Simulation summary

* AgAl5S8 in F-43m, cubic: optB88-vdW (remark: doubtful: it includes the strain energy of another functional's geometry) formation energy from the elements -1.19 eV atom⁻¹
* In4PAs3 in R3m, +3% biaxial strain in the (0001) plane: PET-OMat-S (machine-learned potential) V/N 30.1 Å³/atom
* InAlPAs in P3m1: PBEsol lowest optical phonon frequency at Γ (imaginary shown as negative) 63.82 1/cm
* Sb8Te9 in R-3m, rhombohedral, -1% uniaxial strain along [11-20]: revPBE+D3(BJ) V/N 30.7 Å³/atom; vs experiment: unstrained Sb8Te9 (R-3m): volume = 31.85 Å³/atom (293 K, diffraction)